Computed values

Experiment gives unstrained TiO2 (P42/mnm) a volume of 10.39 Å³/atom (diffraction). TiO2(B) (uniaxially strained by +1% along [010]) was studied in PBE, where its volume equals 12.2 Å³ per atom.
orthorhombic GaAlNSb (Pmm2) was studied in PET-OMat-S (machine-learned potential), where its volume equals 19.0 Å³ per atom.
Within PBE, monoclinic B2Nb2SO7 (Cm) is found to have a volume of 10.5 Å³ per atom.
Within PBEsol, cubic MgCdIn4O8 (F-43m) (uniaxially strained by -2% along [110]) is found to have a volume of 13.3 Å³ per atom.